Calculated properties

Crystal  Space group  Theory  Result  observed
Ag2CO3  P21/m, No. 11  HSE06  calculated direct band gap 2.67 eV  -
Y2RuO6  P21/c, No. 14  HSE06  calculated direct band gap 1.35 eV  -
CaBeGe2As4  I-4, No. 82  B3LYP  calculated direct band gap 1.18 eV; calculated E_g (with SOC) 1.08 eV; ρ_calc 4.08 g/cc; formation energy ΔE_cp relative to the most competing phases 203 meV atom⁻¹  -
ordered Ga0.25Al0.75N  Pm, No. 6  HSE06  calculated direct band gap 4.93 eV; calculated E_g (with SOC) 4.92 eV  Ga0.25Al0.75N (alloy, wurtzite, P63mc): band gap 5.25 eV (film, 300 K, deep-UV photoluminescence); Ga0.25Al0.75N (alloy, P63mc): band gap 5.2 eV (film, doped, 295 K, photoluminescence)
AsIO5  C2/c, No. 15  HSE06  calculated direct band gap 3.41 eV; ρ_calc 5.68 g/cc; formation energy ΔE_cp relative to the most competing phases 189 meV atom⁻¹  -
In2GeS  I-42d, No. 122  HSE06  calculated direct band gap 0.62 eV  -
BaSrTa2O7  Immm, No. 71  HSE06  calculated direct band gap 4.21 eV  -
BaSi4O9  P-6c2, No. 188  HSE06  calculated direct band gap 6.40 eV; ρ_calc 3.80 g/cc; formation energy ΔE_cp relative to the most competing phases 25 meV atom⁻¹  -